MoPd3 [R-3m], sheared by +2.25% between the [1-100] and [11-20] axes
functional: DFT (r2SCAN)
D(E) averaged from about 0.2 eV below to about 0.2 eV above EF: 0.964 states/eV per atom
mean magnitude of the group velocity on the Fermi surface: 4.132 10⁵ m/s
energy relative to the unstrained structure: 1.191 meV/atom
shearing stress: 0.868 GPa

fluorite-type strontium chloride, biaxial ε∥ = -4.5%, (001) plane
functional: PET-MAD-S 1.6+D3(BJ) (machine-learned potential)
energy relative to the unstrained structure: 33.87 meV/atom
average in-plane normal stress (+ tensile, − compressive): -4.584 GPa

glaserite-type K3YV2O8
functional: PET-MAD-S 1.6+D3(BJ) (machine-learned potential)
mean atomic volume: 16 Å^3/atom
experimental value: volume = 16.37 Å³/atom (293 K, diffraction)

ZrSc3Mo6Cr2 [R3m]
functional: DFT (PBEsol)
mean atomic volume: 17 Å^3/atom

HgN2 [C2/m]
functional: hybrid DFT (HSE06)
calculated lowest direct bandgap: 1.892 eV

β-silver cadmium iodide [I-42m], biaxial ε∥ = +1.2%, (100) plane
functional: DFT (r2SCAN)
lowest q = 0 optical phonon frequency ν_opt (minus sign if imaginary): 28.42 1/cm
direction-averaged optical dielectric constant: 4.282
long-wavelength index of refraction (isotropic average): 2.069

SrMgAu2Sn [I-4m2]
functional: SevenNet-0 (machine-learned potential)
arithmetic mean of the Voigt and Reuss shear moduli: 12.69 GPa
aggregate Young's modulus Y (VRH): 35.45 GPa
elastic constant C11: 67.02 GPa
elastic constant C12: 46.00 GPa
elastic constant C13: 52.11 GPa
elastic constant C33: 90.97 GPa

NaBrF2 [P6_3/mmc], -0.5% axial strain in the [0001] direction
functional: DFT (PBEsol)
mean atomic volume: 18 Å^3/atom